Simulation summary

low quartz (silica) by PBEsol → volume 12.9 Å³/atom; vs measured: volume 13.03 Å³/atom (diffraction)
vacancy-ordered double perovskite rubidium hexabromostannate, (111)-oriented surface, t_film = 6.1 Å by MACE-MPA-0 (machine-learned potential) → surface energy 0.05 J/m2
Ni₄Pd (C2/m, monoclinic) by LDA → net moment 0.57 μB/atom
alpha-zirconium monosilicide (Pnma, orthorhombic), (001)-oriented surface, t_film = 5.3 Å by PBEsol → work function 4.03 eV
NiLaSi₂ (Cmcm, orthorhombic), (001)-oriented surface, t_film = 4.1 Å by r2SCAN → density of states within about 0.2 eV of the Fermi level 0.632 states/eV per atom
AlGaO₃ (R3c, rhombohedral) by PBE → lattice constant a 4.937 Å, lattice constant c 13.34 Å, density 5.120 g/cm³, mean distance to the nearest neighbour 1.901 Å, shortest distance between two atoms 1.892 Å
Ga₅Mo₂ (P4/mbm, tetragonal), (100)-oriented surface, t_film = 4.6 Å by PBE → surface energy 1.32 J/m2
SnGe (Fmmm, orthorhombic) by PBE → energy of formation 0.15 eV/atom